Calculated properties

Task: estimate the WC result for ZnMg₃O₄ (space group Pm3̄m, No. 221) (under +2.25% shear between [001] and [110]).
Answer: mean electron mass 0.28 m_e

Task: estimate the LDA+U result for AlFeBi₂O₆ (space group R3, No. 146) (ε_[0001] = +2%, uniaxial).
Answer: net moment 0.50 μB/atom

Task: estimate the r2SCAN result for cubic TiPbO₃ (Pmmm prior to relaxation).
Answer: energy relative to the P4mm structure 21.34 meV/atom

Q: What does rSCAN give for Ti₂GeSi₃ (space group P2/c, No. 13) ((001) plane strained biaxially by +3%)?
A: The theoretical band gap is 0.00 eV.

Q: What does PET-OMat-S+D3(BJ) (machine-learned potential) give for CrSi₂ (space group P6₄22, No. 181) (ε_[0001] = +2.4%, uniaxial)?
A: The lowest optical phonon at the zone centre (negative if imaginary) is 213.4 cm⁻¹.

Task: estimate the PBE result for NbVN₂ (space group P3m1, No. 156) (at 6 GPa).
Answer: density of states within about 0.2 eV of the Fermi level 0.525 states/eV per atom and mean Fermi velocity 2.702 10⁵ m/s

Task: estimate the LDA result for Al₂TeSe (space group R3m, No. 160).
Answer: theoretical band gap 0.72 eV

Task: estimate the PET-MAD-S 1.6 (machine-learned potential) result for In₂TlKC₂ (space group P6̄m2, No. 187).
Answer: lowest optical phonon at the zone centre (negative if imaginary) 33.85 cm⁻¹

Q: What does GFN1-xTB (tight binding) give for w-BN (ε_[11̄00] = -1.2%, uniaxial)?
A: The mean electron mass is 1.25 m_e.

Task: estimate the revPBE result for NiAs-type TiSe.
Answer: volume 17.5 Å³/atom
In the lab, it shows a volume of 17.06 Å³/atom (diffraction).

Task: estimate the HSE06@PBE result for ZnSn₂O₃ (space group C2/m, No. 12) ((001)-plane biaxial strain: +3%, cell clamped out of plane).
Answer: theoretical smallest direct gap 2.465 eV

Task: estimate the PET-OMAD-S (machine-learned potential) result for Ni₂HfSi₂ (space group I4/mmm, No. 139) ((001) plane strained biaxially by +1%).
Answer: volume 13.4 Å³/atom